Compound, Symmetry, Case, Method, Remark, Polycrystalline longitudinal sound velocity [km/s], Transverse acoustic velocity v_T in polycrystalline form [km/s], θ_D from the mean sound velocity [K], measured
2H-elemental silver, -, -, AM05, -, 3.862, 1.820, 238.5, "Ag (Fm-3m): transverse speed of sound 1.61 km/s (polycrystal, 295 K); Ag (fcc): longitudinal speed of sound 3650 m/s, or 3.65 km/s (mode not stated in source); Ag (phase not stated): Debye temperature 230 K (1 to 10 K, calorimetric, low-temperature limit)"
spinel CdCr2Se4, Fd-3m, -, PET-OMat-S (machine-learned potential), -, 4.209, 2.078, 244.6, "Debye temperature 237 K (polycrystal, calorimetric, low-temperature heat capacity)"
Ca3VO4, Pm-3m, -, PBEsol, -, 7.941, 4.739, 674.9, -
B2 ScCd, -, -, PET-OMat-S (machine-learned potential), -, 4.308, 2.354, 277.8, -
hawleyite (cadmium(II) sulfide), -, -, SevenNet-l3i5 (machine-learned potential), -, 4.013, 1.829, 206.7, "CdS (P63mc): longitudinal speed of sound 4.5 km/s (300 K), Debye temperature 215 K (from elastic constants, low-temperature limit, T = 0); CdS (hexagonal, point group 6mm, P63mc): transverse speed of sound 1800 m/s (single crystal, shear mode)"
Ru, Fm-3m, -, CHGNet 0.3.0 (machine-learned potential), -, 5.337, 1.910, 268.3, "Ru (hcp, P63/mmc): longitudinal speed of sound 6530 m/s (293 K), transverse speed of sound 3740 m/s; Ru (hexagonal, P63/mmc): Debye temperature 600 K (approximate)"
B2 CoTi, Pm-3m, -, LDA, doubtful, 6.024, 2.333, 342.2, "Debye temperature 400 K (from elastic constants, quoted from Siethoff)"
SnHfO3, Pm-3m, -, MACE-MPA-0 (machine-learned potential), -, 5.681, 2.974, 408.8, -
wurtzite Si0.5Ge0.5, -, -, PBE, -, 6.255, 3.813, 447.0, -
CsCl-type VMn, -, -, SevenNet-l3i5 (machine-learned potential), -, 6.364, 2.572, 379.9, -
Rh, Fm-3m, -, GFN1-xTB (tight binding), -, 5.037, 2.646, 363.4, "longitudinal speed of sound 6.19 km/s, transverse speed of sound 3470 m/s, Debye temperature 480 K (low-temperature value)"
In2Cu, Fm-3m, -, PET-OMat-S (machine-learned potential), -, 3.354, 1.708, 204.8, -
thallium manganese trifluoride (TlMnF3), Pm-3m, in the KMnF3 lattice, MACE-MPA-0 (machine-learned potential), -, 4.011, 2.074, 276.4, -
rock-salt scandium mononitride, Fm-3m, -, AM05, -, 9.896, 6.149, 903.2, Debye temperature 721 K
fcc nickel monohydride, -, -, MACE-MPA-0 (machine-learned potential), -, 5.934, 2.782, 500.5, Debye temperature 366 K
SnPb3Te4, Pm-3m, -, GFN1-xTB (tight binding), -, 4.394, 2.465, 266.6, -